{"formula": "RuNb", "sg": "P4/nmm, no. 129", "xc": "AM05", "volume [Å³ per atom]": 15.6, "observed": "RuNb (P4/mmm): volume = 15.21 Å³/atom (diffraction)"}